Simulation summary

Within sX-LDA, CdPb<sub>3</sub>S<sub>3</sub>Se in R3m, No. 160 (on the lattice of MgPb3S3Se) is found to have a calculated VBM–CBM gap of 0.60 eV.
Mg2HfZrN4 in P2/m was studied in HSE06, where its calculated VBM–CBM gap equals 2.11 eV.
O<sub>6</sub>RuSrTe in P312, No. 149 was studied in HSEsol, where its calculated VBM–CBM gap equals 1.79 eV.
Within HSE06, HgMgSe<sub>2</sub> in P3m1, No. 156 (on the lattice of MgHgS2) is found to have a calculated VBM–CBM gap of 1.23 eV.
Mg4SSe3 in Pmmm was studied in HSE06, where its calculated VBM–CBM gap equals 2.66 eV.
monoclinic InNbO<sub>4</sub> was studied in r2SCAN+SOC, where its calculated VBM–CBM gap equals 3.77 eV.
Ag<sub>3</sub>SbSe<sub>3</sub> in R3c, No. 161 was studied in GW (G0W0@r2SCAN), where its calculated VBM–CBM gap equals 1.45 eV.
Ba<sub>2</sub>O<sub>4</sub>Si in I4/mmm, No. 139 was studied in SOGGA11-X, where its calculated VBM–CBM gap equals 6.57 eV.
Al<sub>2</sub>Ti in Pmmn, No. 59 was studied in HSE06, where its calculated VBM–CBM gap equals 0.00 eV.
HfSnTe4 in I-4, no. 82 was studied in HISS+SOC, where its calculated VBM–CBM gap equals 0.96 eV.
Within revTPSS, Al<sub>3</sub>AsNP in Imm2, No. 44 (-3% biaxial strain in the (001) plane, other dimensions held) is found to have a calculated VBM–CBM gap of 0.30 eV.
Within HSE06, In<sub>2</sub>S<sub>2</sub>ScTe<sub>2</sub> in Cm, No. 8 is found to have a calculated VBM–CBM gap of 0.00 eV.
Within PBEsol, Se<sub>2</sub>SnSr in R-3m, No. 166 is found to have a calculated VBM–CBM gap of 0.95 eV.
Experiment gives Sr (Fm-3m) a band gap of 0 eV (a metal, no gap). Sr in Fm-3m was studied in HSE06, where its calculated VBM–CBM gap equals 0.00 eV.
Within HSE06, Ni<sub>6</sub>WZn in P4/mmm, No. 123 is found to have a calculated VBM–CBM gap of 0.00 eV.
BiGa<sub>4</sub>PSb<sub>2</sub> in R3m, No. 160 was studied in LDA, where its calculated VBM–CBM gap equals 0.00 eV.